PbNb2O6 (lead metaniobate) (R3, rhombohedral), (0001) plane strained biaxially by +1.5%
functional: PET-OMAD-S (machine-learned potential)
V/N: 14 Å^3/atom
expt.: unstrained PbNb2O6 (R3m): volume 13.62 Å³/atom (diffraction)

TaNbC2 (P-6m2, hexagonal)
functional: PET-OMat-S (machine-learned potential)
G_Hill: 105.5 GPa
isotropic Young's modulus in the Voigt–Reuss–Hill (VRH) scheme: 280.2 GPa
second-order elastic constant C11: 440.6 GPa
second-order elastic constant C12: 179.7 GPa
second-order elastic constant C13: 151.6 GPa
second-order elastic constant C33: 618.9 GPa

Cs2AgAuI3Cl3 (Amm2, orthorhombic), Amm2 ordering, 33% unlike pairs
functional: DFT (PBE)
E_f: -1.0 eV per atom

δ-AuSn (P6_3/mmc, hexagonal), ε_[11-20] = +2%, uniaxial
functional: PET-MAD-S 1.6 (machine-learned potential)
remark: without LO-TO splitting
ω_max(Γ): 160 1/cm

HfSiC2 (P6_3mc, hexagonal)
functional: PET-OMat-S+D3(BJ) (machine-learned potential)
E_f: 0.0 eV per atom

CuAl2 (copper dialuminide) (I4/mmm, tetragonal)
functional: MACE-MPA-0 (machine-learned potential)
V/N: 15 Å^3/atom
expt.: CuAl2 (I4/mcm): volume 14.96 Å³/atom (diffraction)

WMo3Te8 (Pmm2, orthorhombic), ε_[001] = +1%, uniaxial
functional: rev-vdW-DF2
V/N: 26 Å^3/atom

Fe6CoPt (P4/mmm, tetragonal), (001) plane strained biaxially by +3%
functional: PET-OMat-S (machine-learned potential)
V/N: 13 Å^3/atom

LaIr3Ge2 (P6/mmm), +3% uniaxial strain along [1-100]
functional: DFT (r2SCAN)
V/N: 18 Å^3/atom

CsRbSnI6 (F-43m, cubic), (111) plane strained biaxially by +0.75%
functional: DFT (PBEsol)
unit-cell edge length a: 11.54 Å
density ρ: 4.742 g/cm3
average nearest-neighbor distance: 3.135 Å
minimum first-shell coordination distance d_min of Sn: 2.870 Å
largest Sn–ligand distance in the first coordination shell: 2.870 Å
(111) out-of-plane strain: -0.442 %

Sr2HfZrO6 (P4/m, tetragonal)
functional: DFT (PBEsol)
electron effective mass m*: 0.50 m₀

tetragonal molybdenum disilicide
functional: DFT (PBE)
V/N: 14 Å^3/atom
expt.: volume 13.42 Å³/atom (diffraction)